Task: estimate the HSE06 result for Zn4AlGaO7 (P63/mmc) (-3% (0001) biaxial strain).
Answer: calculated lowest direct band-gap energy E_dir 2.896 eV

Q: What does CAM-B3LYP give for MgHg2S3 (Cc) (-2.4% uniaxial deformation along [010])?
A: The calculated lowest direct band-gap energy E_dir is 4.183 eV.

Task: estimate the r2SCAN result for PbSnO3 (R-3).
Answer: calculated lowest direct band-gap energy E_dir 3.705 eV
When PbSnO3 (Fd-3m) is measured, the band gap is 2.8 eV (powder, UV-vis diffuse reflectance).

Q: What does HSE06 give for Hg2Zn5S7 (I-4m2) (-2% (001) biaxial strain)?
A: The calculated lowest direct band-gap energy E_dir is 1.696 eV, the directionally averaged hole effective mass (harmonic mean) is 0.487 mₑ, the E_strain is 4.252 meV atom⁻¹ and the average in-plane normal stress (+ tensile, − compressive) is -1.612 GPa.

Task: estimate the HSE06 result for Ag2ZnSiS4 (Pc) (+1% uniaxial strain along [001]).
Answer: calculated lowest direct band-gap energy E_dir 3.066 eV, directionally averaged hole effective mass (harmonic mean) 0.876 mₑ, E_strain 0.325 meV atom⁻¹ and stress along the uniaxial loading direction (positive for tension) 0.557 GPa
As measured, unstrained Ag2ZnSiS4 (monoclinic, Pc) has a band gap of 3.28 eV (direct).

Task: estimate the BEEF-vdW result for Sr3Mg2Li2As4 (P-3m1).
Answer: calculated lowest direct band-gap energy E_dir 1.330 eV

Task: estimate the vdW-DF-C09 result for C15H15N3O2 (P-1) (under 1 GPa).
Answer: calculated lowest direct band-gap energy E_dir 1.380 eV

Task: estimate the HSE06 result for Nb2MoO8 (Cmm2) (+3% (001) biaxial strain).
Answer: calculated lowest direct band-gap energy E_dir 2.817 eV and average in-plane normal stress (+ tensile, − compressive) 14.00 GPa

Q: What does HSE06 give for Ca3GeO5 (I4/mcm)?
A: The calculated lowest direct band-gap energy E_dir is 4.580 eV.

Q: What does HSE06 give for Sn3CdS4 (P-43m)?
A: The calculated lowest direct band-gap energy E_dir is 1.186 eV and the median energy of optical excitations is 4.588 eV.

Q: What does SOGGA11-X give for In2HfSe3 (P21/m)?
A: The calculated lowest direct band-gap energy E_dir is 1.987 eV.

Task: estimate the TASK result for Ba2SbAsO6 (Cm).
Answer: calculated lowest direct band-gap energy E_dir 1.501 eV

Q: What does HSE06 give for Ga4AlP5 (R3m)?
A: The calculated lowest direct band-gap energy E_dir is 2.701 eV.

Task: estimate the HSE06+D3 result for In5Ga3Se7S (P3m1).
Answer: calculated lowest direct band-gap energy E_dir 1.321 eV

Task: estimate the HSE12 result for ZrSn4S4Se6 (P3m1).
Answer: calculated lowest direct band-gap energy E_dir 1.858 eV and median energy of optical excitations 5.686 eV

Task: estimate the HSE06 result for BiGaSeO6 (P312) (cell parameters taken from BiGaTeO6) (remark: doubtful: two programs disagree under PBEsol).
Answer: calculated lowest direct band-gap energy E_dir 3.033 eV

Task: estimate the HSE06+D3(BJ) result for C9H5N (P-1) (under 3 GPa) (remark: doubtful: the cell isn't fully relaxed).
Answer: calculated lowest direct band-gap energy E_dir 3.858 eV and directionally averaged hole effective mass (harmonic mean) 2.603 mₑ

Q: What does HSE06 give for lutetium tantalate (LuTaO4) (Cmc21) (+3% uniaxial deformation along [001])?
A: The calculated lowest direct band-gap energy E_dir is 5.326 eV.

Task: estimate the DD-r2SCANH result for Sr2TeSeV4O16 (C2/m) (under 6 GPa).
Answer: calculated lowest direct band-gap energy E_dir 2.423 eV

Q: What does r2SCAN give for WAlO4 (C2/m) (+2% biaxial strain in the (100) plane)?
A: The calculated lowest direct band-gap energy E_dir is 1.421 eV.

Task: estimate the PBEsol0 result for C6HF5O (Cc).
Answer: calculated lowest direct band-gap energy E_dir 5.010 eV

Q: What does HSE06 give for BiAlO3 (Pcca)?
A: The calculated lowest direct band-gap energy E_dir is 3.574 eV.

Task: estimate the LDA result for GaAl2Se3 (C2/m) (cell parameters taken from GaAl2Te3).
Answer: calculated lowest direct band-gap energy E_dir 0.975 eV

Q: What does HSE06 give for RbAgF6 (R-3m) (remark: doubtful: two programs disagree under PBEsol)?
A: The calculated lowest direct band-gap energy E_dir is 3.724 eV.

Q: What does HSE06 give for BiPb2NbO6 (Amm2)?
A: The calculated lowest direct band-gap energy E_dir is 2.744 eV.

Q: What does vdW-DF3-opt1 give for SrZrSbPO8 (Cm) (cell parameters taken from SrZrSbAsO8)?
A: The calculated lowest direct band-gap energy E_dir is 2.968 eV.

Q: What does GW (G₀W₀@r2SCAN) give for MgSn3O4 (P4mm)?
A: The calculated lowest direct band-gap energy E_dir is 1.865 eV.

Q: What does r2SCAN0 give for Ge3C4 (C2/m)?
A: The calculated lowest direct band-gap energy E_dir is 2.672 eV.

Q: What does HSE06 give for Lu3IrO6 (R-3) (on the lattice of Sc3IrO6)?
A: The calculated lowest direct band-gap energy E_dir is 4.206 eV.

Task: estimate the LDA result for CsKPdSi2 (P3m1) (cell parameters taken from CsRbPdSi2).
Answer: calculated lowest direct band-gap energy E_dir 0.426 eV

Q: What does r2SCAN give for sodium hydrogen selenide (NaHSe) (P21/m)?
A: The calculated lowest direct band-gap energy E_dir is 3.221 eV.

Q: What does TASK give for lead zinc tungstate (Pb2ZnWO6) (Fm-3m)?
A: The calculated lowest direct band-gap energy E_dir is 3.667 eV.